| compound | space group | system | theory | remark | volume [Å3/atom] | experiment |
|---|---|---|---|---|---|---|
| LaPdGa2Si | No. 107 | - | LDA | - | 18.6 | - |
| SrZn4 | No. 139 | - | HSE12 | - | 20.3 | - |
| InPSSe3 | No. 1 | - | PET-OMAD-S (machine-learned potential) | - | 26.3 | - |
| CdHg5Te6 | No. 156 | - | PBEsol | - | 34.4 | - |
| Cs3AgF4 | No. 71 | - | LDA | - | 21.9 | - |
| Ca2Rh3Pt2B4 | No. 69 | - | r²SCAN | - | 14.0 | - |
| NaCl-type InP | - | - | GFN1-xTB (tight binding) | - | 20.1 | InP (F-43m): volume = 25.27 Å³/atom (diffraction) |
| BaCoSiO6 | No. 149 | - | HSE06 | not the ground state | 12.8 | - |
| SrTe | No. 194 | at 6 GPa | LDA | - | 31.3 | - |
| NbPtAl2 | No. 65 | - | SOGGA | - | 15.2 | - |
| WZrSi2 | No. 44 | - | r²SCAN | - | 16.6 | - |
| NaTe | No. 160 | - | PET-MAD-S 1.6 (machine-learned potential) | - | 32.2 | - |